* intermetallic Ni2CuAl5(11-20) surface (R3m, No. 160), slab thickness = 5.6 Å: HSE06 work function 4.29 eV
* HfZrAl3 (C2): PET-OMat-S (machine-learned potential) volume 18.5 Å³ per atom
* Ni6InSb (P4/mmm), neutral Sb-on-Ni antisite (next to 8 Ni and 4 Sb), 32-atom cell, from the pure elements: r2SCAN+rVV10 defect formation energy 2.93 eV
* strontium selenate (SrSeO4) (I4_1/a, No. 88), (001)-oriented surface, slab thickness = 9.1 Å: HLE17 calculated smallest direct gap 4.463 eV
* intermetallic Au2Zn2Al (Cmc2_1, No. 36): HSE06 (remark: doubtful: it includes the strain energy of another functional's geometry) energy of formation -0.27 eV per atom
* lanthanum cobalt silicide (La2CoSi) (R3m, No. 160): HSE03 density of states within about 0.4 eV of the Fermi level 0.870 states/eV per atom
* ZnSe (R3m), (11-20) surface, 6.0 Å film: HSE06 surface energy 0.37 J/m² [observed: ZnSe (F-43m): surface energy = 0.6 J/m² ((110) face, fracture energy, fracture experiments)]
* intermetallic La2PtPd5 (Pbam, No. 55), Zn incorporated on the Pt sublattice, 1 in every 4 substituted: HSE06 substitution energy 0.59 eV
* CuO2Br (R-3m), (11-20) surface, 4.7 Å film: HSE06 density of states within about 0.2 eV of the Fermi level 0.130 states/eV per atom, spin polarisation near the Fermi level 90.72 %, largest spin moment on one atom 0.950 μB
* intermetallic YCoAl5 (P4/mmm, No. 123): r2SCAN energy of formation -0.46 eV per atom
* Sr2NiH5 (I4mm): r2SCAN lattice constant a 5.234 Å, lattice constant c 7.508 Å, density 3.859 g/cm³, mean distance to the nearest neighbour 1.850 Å, shortest distance between two atoms 1.589 Å
* intermetallic Sr3Sn5 (Cmcm, No. 63): r2SCAN elastic Debye temperature 203.7 K
* Zr8C3N4 (C2/m), neutral C vacancy (site 1 of 2), 30-atom cell, from the pure elements: HSE06 (remark: doubtful: it includes the strain energy of another functional's geometry) defect formation energy 2.12 eV
* intermetallic LaY3Ni14 (R3m, No. 160): PBEsol energy of formation -0.36 eV per atom
* CaRb2S3SeZn2 (Cm, No. 8): r2SCAN bulk modulus 32 GPa
* Ruddlesden–Popper bilayer strontium ruthenate (Ccce, No. 68), Bi incorporated on the Ru sublattice, 1 in every 8 substituted: HSE06 (remark: doubtful: the k-mesh, or the interpolation on it, may be too coarse) net spin moment of the cell 13.49 μB
* SrCaCuN (Cmcm): vdW-DF3-opt1 energy of formation -0.59 eV per atom
* cobalt nickel silicide (CoNi4Si10) (C2/m, No. 12), Ge incorporated on the Si sublattice (site 1 of 5), 1 in every 30 substituted: r2SCAN+SOC (remark: doubtful: it includes the strain energy of another functional's geometry) substitution energy 0.62 eV
* C1b MnNiSb: PBEsol density of states within about 0.4 eV of the Fermi level 0.304 states/eV per atom, spin polarisation near the Fermi level 66.58 %, largest spin moment on one atom 3.617 μB [observed: ordered moment = 3.79 μB (for Mn, at 15 K, by polarised neutron scattering)]
* Mg4Pt2Ag (R-3m), (0001) surface, 14.2 Å film: HSE06 density of states within about 0.2 eV of the Fermi level 0.304 states/eV per atom
* TiVN (P3m1), (11-20) surface, 8.7 Å film: optB88-vdW (remark: doubtful: it includes the strain energy of another functional's geometry) surface energy 3.08 J/m²
* hafnium cobalt arsenide (HfCo6As4) (P-6m2, No. 187), neutral O interstitial, 33 atoms per supercell, pure elements as reference: LDA (remark: doubtful: it includes the strain energy of another functional's geometry) defect formation energy 0.40 eV
* barium titanium molybdenum oxide (Ba2TiMoO6) (I4/mmm, No. 139): SCAN+rVV10 density of states within about 0.4 eV of the Fermi level 0.350 states/eV per atom
* Mg4IrPtAl2 (P-6m2), Mn substituting for Mg (next to 3 Al, 3 Ir, 4 Mg and 1 Pt), 1 in 16: r2SCAN density of states within about 0.4 eV of the Fermi level 0.418 states/eV per atom, spin polarisation near the Fermi level 2.44 %, net spin moment of the cell 3.579 μB, largest spin moment on one atom 4.117 μB
* sodium barium bismuth oxide (NaBa3BiO6) (R-3c, No. 167), F incorporated on the O sublattice, 1 in every 24 substituted: HSE06 calculated widest gap near the Fermi level 1.510 eV, calculated gap between filled and empty levels 1.323 eV, net spin moment of the cell 1 μB, largest spin moment on one atom 0.182 μB
* intermetallic Ni6Sn7Bi (Pm, No. 6), Ga incorporated on the Sn sublattice (site 5 of 7), 1 in every 14 substituted: TM (remark: doubtful: it includes the strain energy of another functional's geometry) substitution energy 0.24 eV
* intermetallic Sr2PtZn7 (P-4m2, No. 115), neutral Xe interstitial, supercell of 30 atoms: PBEsol density of states within about 0.4 eV of the Fermi level 0.452 states/eV per atom
* intermetallic BaMg2CuIn (Fmm2, No. 42): SOGGA (remark: doubtful: the cell's symmetry or starting geometry may have kept it from a lower structure) density of states within about 0.4 eV of the Fermi level 0.739 states/eV per atom
* scandium nickel phosphide (Sc2Ni12P7) (P-6, No. 174), Ta incorporated on the Sc sublattice (15-fold site), 1 in every 4 substituted: MS1 (remark: doubtful: it includes the strain energy of another functional's geometry) substitution energy 2.20 eV
* AlB2Ga2P5 (Cm, No. 8), Sn incorporated on the Ga sublattice (site 2 of 2), 1 in every 10 substituted: HSE06 calculated widest gap near the Fermi level 1.307 eV, calculated gap between filled and empty levels 0.000 eV
* francium thallium tantalum oxide (Fr2TlTaO4) (Imm2, No. 44), neutral Tl-on-Ta antisite, supercell of 32 atoms: r2SCAN calculated widest gap near the Fermi level 1.771 eV, calculated gap between filled and empty levels 0.304 eV
* intermetallic NbNiSn (P6_3/mmc, No. 194), In incorporated on the Sn sublattice, 1 in every 12 substituted: SOGGA11 density of states within about 0.4 eV of the Fermi level 0.986 states/eV per atom